Computed values

Q: What does r2SCAN give for AlIr2Zn (space group Fm-3m)?
A: The volume is 13.4 Å^3/atom.

Task: estimate the r²SCAN+U ΔSCF result for perovskite F3KMg.
Answer: depth of the Eu²⁺ 5d level below the conduction band minimum 1.11 eV

Q: What does the study of a defect in HSE06 (on r²SCAN+rVV10's structures) give for the H interstitial in GeI3Rb (space group Pna21)?
A: The donor level below the CBM (HSE06) is 1.30 eV, the HSE06 defect acceptor level above the VBM is 0.66 eV and the HSE06 energy separation between the deepest defect level and the nearest band edge is 0.66 eV.

Q: What does PET-MAD corrected by r²SCAN, by classical dynamics give for F6K3Y (space group P21/c) (remark: an upper limit)?
A: The log₁₀ of the MD-simulated 800 K F self-diffusivity D* (defect-free lattice, DFT-corrected machine-learning potential, may be an upper limit) is -8.60 cm²/s and the base-10 logarithm of the partial ionic conductivity of fluorine at 800 K with no defects introduced (value or upper bound) is -3.76 log₁₀ of S/cm.

Q: What does HSE06 give for K2PO4 (space group C2/m)?
A: The computed VBM–CBM gap is 5.92 eV.

Task: estimate the GW (G0W0 from r²SCAN) result for Hf2CO2 (space group P-3m1).
Answer: computed VBM–CBM gap 1.65 eV

Task: estimate the PBE result for CdTi2 (space group I4/mmm).
Answer: magnetization M 0.00 μB per atom

In experiments on LuO4Ta (M'-type fergusonite, P2/a, P2/c), the electronic permittivity is 4.18 (ceramic, 300 K, infrared reflectivity fit).
Q: What does r2SCAN give for LuO4Ta (space group I41/a)?
A: The r2SCAN-calculated ε_inf is 4.37.

Task: estimate the r²SCAN+rVV10 result for AcPtSn (space group Pnma).
Answer: ΔEf -1.07 eV per atom

Q: What does r²SCAN+D4 give for ThS2 (space group P63mc)?
A: The magnetization M is 0.00 μB per atom.

Task: estimate the r2SCAN result for GeAs (space group I4mm).
Answer: ΔEf 0.09 eV per atom

Task: estimate the r2SCAN result for TlV6S8 (space group P-3).
Answer: volume 17.6 Å^3/atom

Task: estimate the learned potential, on a structure that it relaxed and DFT didn't result for the (001) surface of YCuOSe (space group P4/nmm).
Answer: adsorption energy of CO predicted by a machine-learned interatomic potential on its own optimized structure, with no DFT optimization -0.50 eV

Task: estimate the LDA result for BCLuRe2 (space group Cmcm).
Answer: magnetization M 0.00 μB per atom

Task: estimate the BEEF-vdW result for Cu4PdSm (space group R3m) (remark: 4f moments left out).
Answer: magnetization M 0.00 μB per atom

Q: What does HSE06 give for BiClHgO2 (space group R-3m)?
A: The computed minimum direct band gap is 3.19 eV.

Q: What does PBE give for BaCaSn2 (space group Pmmn)?
A: The volume is 35.4 Å^3/atom.

Q: What does LDA give for O4RhV (space group Pnma)?
A: The computed VBM–CBM gap is 0.42 eV.

Task: estimate the r2SCAN result for AgPPt5 (space group P4/mmm).
Answer: magnetization M 0.00 μB per atom

Task: estimate the r2SCAN result for GeLi2MgO4 (space group Pc).
Answer: magnetization M 0.00 μB per atom

Task: estimate the r2SCAN result for DyLiSe2 (space group R-3m).
Answer: ΔEf -1.96 eV per atom

Measurements on CuSe3Br (Pmna) find a volume of 24.80 Å³/atom (diffraction).
Task: estimate the HSE06+D3 result for CuSe3Br (space group Pmna).
Answer: volume 23.3 Å^3/atom

Task: estimate the r²SCAN+rVV10 result for CaPbCl4 (space group C2/m).
Answer: depth of the hole polaron level 1.48 eV and EST(h⁺) 0.54 eV

As measured, MgMoN2 (P63/mmc) has a volume of 9.68 Å³/atom (298 K, diffraction).
Q: What does r2SCAN give for MgMoN2 (space group P63/mmc)?
A: The volume is 9.6 Å^3/atom.

Task: estimate the r2SCAN result for Rh2Si2Sm (space group I4/mmm).
Answer: volume 16.6 Å^3/atom

Q: What does r²SCAN+rVV10 give for CdCl2 (space group I-42d)?
A: The magnetization M is 0.00 μB per atom.

Q: What does r2SCAN give for K2Cu9S7 (space group Imm2)?
A: The volume is 17.3 Å^3/atom.

Q: What does r²SCAN+rVV10 give for Cl6CsSnTl (space group F-43m)?
A: The electron effective mass for density of states calculations is 0.50 m₀, the smallest principal value of the conduction-band effective mass tensor is 0.51 m₀, the electron effective mass in the heaviest direction is 0.51 m₀, the interband spacing to the next-higher band at the electron band edge is 3.99 eV, the m*_DOS,h is 9.18 m₀ and the minimum eigenvalue of the hole effective-mass tensor is 2.08 m₀.

Task: estimate the r2SCAN result for the (110) surface of L12 PbPt3.
Answer: specific surface energy 1.14 J/m^2

Task: estimate the VASP (PBEsol) result for GaSb grown in a hydrogen ambient (10^−1 bar, 700 °C, anion share 0.66) with Zn at a doping level of 10^20.6 cm⁻³ and given a post-growth anneal at 400 °C.
Answer: log10 hole carrier concentration (cm-3) 20.60

Task: estimate the VASP (PBE) result for MgZnCd2Se4/GaInAs2 (cation first, ε = +1.1% in GaInAs2) (remark: positive if it keeps its carrier in the second material).
Answer: VBM offset 1.29 eV

Q: What does our DFT code (PBEsol) give for Si: silicon with 2 Al and 1 As added, and 1 Si removed, in charge state +2, structure 08a0bc?
A: The E − E_start is 0.17 eV.